## MoSe₂ (molybdenum diselenide), atomically thin sheet
r2SCAN results
E_vac − EF: 5.37 eV

## InBN2 [P3m1]
PBEsol results
remark: doubtful: the cell is unstable against strain in DFT
C11: 33.04 GPa
C12: 328.3 GPa
C13: 110.5 GPa
C33: 564.9 GPa
C44: 49.34 GPa

## orthorhombic Al1 As2 I2 V1 [Amm2, No. 38], uniaxially strained by -1.5% along [100]
PBE+D3(BJ) results
magnetization M: 0.00 μB/atom

## tetragonal Hf1 S4 Ti1 [P4̄m2, No. 115]
PBEsol results
formation enthalpy: -1.19 eV/atom

## orthorhombic Ge1 O8 Si2 Sn1 [Imm2, No. 44], (100)-plane biaxial strain: +2.4%
AM05 results
calculated band gap Eg: 1.88 eV

## LuInTa2O8 [P2], +3% biaxial strain in the (001) plane, other dimensions held
LDA results
strain energy per atom: 25.39 meV per atom
mean in-plane stress σ∥ (positive = tensile): 10.78 GPa

## CuPt-ordered Ga₂PAs
GFN1-xTB (tight binding) results
lowest zone-center optical phonon frequency (negative if imaginary): 58.90 cm-1

## AuGa2 [Fm-3m]
PET-MAD-S 1.6 (machine-learned potential) results
polycrystalline longitudinal sound velocity: 3.382 km s⁻¹
shear sound speed (polycrystalline): 1.383 km s⁻¹
Debye temperature from elastic constants: 175.2 K
experiment: Debye temperature 192 K (CaF2 type, calorimetric, from 1.4-4.2 K heat capacity, low-temperature calorimetry)

## orthorhombic Bi1 K1 O6 Ti2 [Amm2, No. 38]
PBE results
CBM effective mass: 1.38 m0

## monoclinic Fe5 Li2 Na6 O10 [Cm, No. 8]
r2SCAN results
magnetization M: 0.78 μB/atom

## orthorhombic La1 O1 S1 [Cmce, No. 64], (001)-plane biaxial strain: -0.75%
r2SCAN results
lattice parameter a: 13.15 angstrom
b: 5.900 angstrom
c-axis lattice parameter: 5.972 angstrom
density: 5.359 g/cm^3
avg. NN distance rNN: 2.285 angstrom
d_min(La–first shell): 2.383 angstrom
experiment: La1 O1 S1 (Cmce): a = 13.215, b = 5.943, c = 5.938 Å (diffraction, on the paper's own axes)

## TiVO4 [Cmmm], +2.4% biaxial strain in the (100) plane
PET-OMat-S (machine-learned potential) results
strain energy per atom: 19.45 meV per atom
mean in-plane stress σ∥ (positive = tensile): 11.72 GPa

## delta-Al3Ni2 [P-3m1]
PBE results
volume: 13.9 Å^3/atom

## chromite (FeCr₂O₄), uniaxially strained by -2% along [110]
PET-OMat-S (machine-learned potential) results
volume: 11.1 Å^3/atom
experiment: unstrained FeCr2O4 (Fd-3m): volume 10.50 Å³/atom (diffraction)

## trigonal Cd4 S2 Se1 Te1 [P3m1, No. 156], P3m1 ordering, 20% unlike pairs
PBE+D3(BJ) results
remark: doubtful: it includes the strain energy of another functional's geometry
total energy minus that of the P3m1 configuration in which 40% of pairs are unlike: -2.320 meV per atom

## monoclinic Si1 Sn1 [P2₁, No. 4]
LDA results
volume: 22.8 Å^3/atom

## monoclinic Ca1 Nb2 O6 Ta1 [Cm, No. 8], using the BaTaNb₂O₆ cell parameters
PBEsol results
N(E) within ~0.2 eV of EF: 0.229 states/eV per atom

## cubic Al1 Ta1 [Pm3̄m, No. 221]
PBE results
density: 10.29 g/cm^3
avg. NN distance rNN: 2.793 angstrom
lattice parameter a: 3.225 angstrom
closest interatomic contact involving aluminum: 2.793 angstrom

## rhombohedral Fe1 Pt1 [R3̄m, No. 166], (0001)-plane biaxial strain: -3%
r2SCAN results
remark: not the ground state; doubtful: it includes the strain energy of another functional's geometry
strain energy per atom: 85.86 meV per atom

## tetragonal O6 Sn1 Sr2 Zr1 [I4/m, No. 87], (110)-plane biaxial strain: -2%
PBE results
strain energy per atom: 11.41 meV per atom
mean in-plane stress σ∥ (positive = tensile): -6.647 GPa

## tetragonal ZrTiO₄ (zirconium titanate) [P4̄m2, No. 115]
PBEsol results
lattice parameter a: 3.480 angstrom
c-axis lattice parameter: 5.152 angstrom
density: 5.405 g/cm^3
avg. NN distance rNN: 1.983 angstrom
d_min(Zr–first shell): 2.012 angstrom
maximum distance from Zr to its first-shell neighbors: 2.012 angstrom
experiment: ZrTiO4 (orthorhombic, Pbcn): density 5.15 g/cm³ (theoretical density from unit cell)

## monoclinic C1 N3 Ti4 [C2/m, No. 12], +2% biaxial (010) strain at constant perpendicular cell length
PBE results
avg. NN distance rNN: 2.148 angstrom
d_min(Ti–first shell): 2.145 angstrom
maximum distance from Ti to its first-shell neighbors: 2.206 angstrom

## corundum-type gallium(III) oxide, uniaxially strained by -1% along [0001]
HSE06@PBE results
calculated Eg^dir: 4.653 eV
experiment: unstrained Ga2O3 (α (corundum), R-3c): smallest direct gap 5.3 eV

## hexagonal AgCl (silver chloride) [P6₃mc, No. 186]
GFN1-xTB (tight binding) results
ΔE relative to the B1 phase: -41.15 meV per atom